crystal  space group  method  remark  unit cell dimension b [Å]  lattice constant c [Å]  minimum distance from V to its nearest neighbors [Å]  experiment
orthorhombic V₂O₅  Pmmn  r2SCAN  doubtful: two programs disagree under PBEsol  11.52  4.372  1.573  a = 11.512, b = 4.371, c = 3.564 Å (alpha, orthorhombic layered, Pmnm setting, X-ray diffraction, on the paper's own axes)